Simulation summary

crystal & space group & case & method & remark & result & lab value \\
\hline
P$_2$O$_2$Te & No. 139 & - & HSE06 & - & lowest zone-centre optic mode frequency (negative when imaginary) -462.8 1/cm & - \\
CoAu$_2$AgIn & No. 156 & - & HSE06 & - & V/N 19.3 A^3/atom & - \\
Au$_2$B$_2$STe$_2$Se & No. 5 & - & TPSSh & - & calculated electronic band gap 1.18 eV & - \\
CdMgSSe & No. 8 & - & HSE06 & - & formation energy per atom -1.13 eV/atom & - \\
HfRe & Pm-3m & - & r²SCAN+SOC & - & DOS within ~0.2 eV of E$_F$ 0.711 states/eV per atom; Fermi-surface average of v$_F$ 6.668 10⁵ m/s; unscreened plasma energy averaged over polarisation directions 7.412 eV; direction-averaged resistivity scaling figure of merit (ρ$_{0λ}$) 7.174 10⁻¹⁶ Ω m² & - \\
ScSbSe & No. 129 & - & WC & doubtful: it includes the strain energy of another functional's geometry & formation energy per atom -1.13 eV/atom & - \\
Li$_3$Nb$_2$VCo$_3$Al$_3$ & No. 44 & - & optPBE-vdW & - & Debye temperature derived from elastic moduli 560.8 K & - \\
β-beryllium nitride & - & - & TM & - & calculated smallest valence-to-conduction band gap at the same k-point 4.745 eV & Be3N2 (Ia-3): band gap = 3.8 eV (film, ellipsometry) \\
RuPdZn$_2$ & No. 123 & - & PBEsol & - & direction-averaged resistivity scaling figure of merit (ρ$_{0λ}$) 7.878 10⁻¹⁶ Ω m²; bulk resistivity × MFP, basal plane 7.826 10⁻¹⁶ Ω m²; ρλ figure of merit for c-axis transport 7.984 10⁻¹⁶ Ω m²; VRH Poisson's ratio 0.339; longitudinal acoustic velocity (polycrystalline average) 5.184 km s⁻¹; speed of sound (shear waves, polycrystal) 2.560 km s⁻¹ & - \\
rock-salt zirconium nitride & - & - & r2SCAN & - & cell length a 4.586 Å; D$_{calc}$ 7.246 g/cm³; average distance from each atom to its closest neighbor 2.293 Å; shortest N–neighbor distance in the first coordination shell 2.293 Å; longest N bond length in the first coordination shell 2.293 Å & a = 4.57 Å, density = 7.32 g/cm³ (cubic, 293 K) \\
YbNi$_4$Cd & No. 216 & -3% equibiaxial strain in (111), other strain components zero & r2SCAN & - & lowest zone-centre optic mode frequency (negative when imaginary) 137.5 1/cm & - \\
MgHfGa$_2$ & No. 123 & - & vdW-DF-C09 & - & V/N 17.5 A^3/atom & - \\
Ba$_2$CuAuO$_4$ & No. 123 & (100) in-plane biaxial strain of -2% & PBEsol & - & cell length c 8.942 Å; D$_{calc}$ 7.754 g/cm³; average distance from each atom to its closest neighbor 2.114 Å; shortest Cu–neighbor distance in the first coordination shell 1.862 Å; longest Cu bond length in the first coordination shell 1.926 Å; perpendicular strain ε$_⊥$ along the (100) normal 1.388 % & - \\
ordered Mg$_{1.5}$Zn$_{0.5}$In & No. 123 & - & PET-OMat-S (machine-learned potential) & doubtful: it relaxed to a cell whose proportions differ from the given one's by over 8%; without LO-TO splitting & highest Γ-point phonon frequency 194 1/cm & - \\
NaZrS$_2$ & No. 166 & - & PET-MAD-S 1.6 (machine-learned potential) & - & V/N 19.8 A^3/atom & - \\
In$_3$AlP$_2$As$_2$ & No. 35 & - & GW (G0W0 from HSE06) & - & calculated electronic band gap 1.54 eV & - \\
Ga4AlAsBi4 & R3m & - & rev-vdW-DF2 & - & calculated electronic band gap 0.00 eV & - \\
Ta2Ti3C2N3 & P3m1 & - & r2SCAN & - & net magnetization 0.22 μB/atom & - \\
LaAl$_2$In$_3$Te$_6$ & No. 8 & - & PBEsol & - & speed of sound (shear waves, polycrystal) 1.594 km s⁻¹; Debye temperature derived from elastic moduli 171.4 K & - \\
Li2InGaSe4 & I-4 & - & r2SCAN & - & static dielectric constant ε$_0$ 8.2 & - \\
Zr$_3$VO & No. 221 & - & PBEsol & without LO-TO splitting & highest Γ-point phonon frequency 547 1/cm & - \\
ScRhGa & No. 187 & - & HSE06 & without LO-TO splitting & highest Γ-point phonon frequency 245 1/cm & - \\
C40 chromium disilicide & No. 180 & (0001) in-plane biaxial strain of -2% & r2SCAN & - & V/N 11.2 A^3/atom & unstrained CrSi2 (P6422): volume = 12.02 Å³/atom (diffraction) \\
KRbCdSnCl6 & R3 & - & r2SCAN & without LO-TO splitting & highest Γ-point phonon frequency 261 1/cm & - \\
Cs$_2$NaAlBr$_3$F$_3$ & No. 42 & - & HSE06 & doubtful: it includes the strain energy of another functional's geometry & formation energy per atom -2.46 eV/atom & - \\
Ca2BrCl7 & P1 & - & r²SCAN+D4 & - & hole effective mass (harmonic mean over directions) 2.087 m₀ & - \\
Al$_2$BP$_3$ & No. 156 & under 6 GPa pressure & AM05 & - & V/N 16.7 A^3/atom & - \\
TeAsI & P21/m & - & DD-PBE0 & - & calculated electronic band gap 1.21 eV & - \\
Mg$_4$Hg$_2$Te$_3$S$_3$ & No. 1 & - & r2SCAN & - & static dielectric constant ε$_0$ 10.9 & - \\
Sn$_7$Ge$_6$PbSi$_2$ & No. 6 & - & optB88-vdW & doubtful: it includes the strain energy of another functional's geometry & alloy formation enthalpy from the Pm parent compounds Sn$_7$Ge$_6$Si$_3$ and Sn$_7$Ge$_6$Pb$_3$ 17.79 meV atom⁻¹ & - \\
KAcSnPbSe$_4$ & No. 119 & - & HSE06 & - & V/N 30.7 A^3/atom & - \\
rhombohedral graphite (C) & R-3m & -0.8% biaxial strain in the (0001) plane & LDA & - & ΔE vs. the undeformed cell 4.626 meV atom⁻¹; average in-plane stress (tensile positive) -10.87 GPa & - \\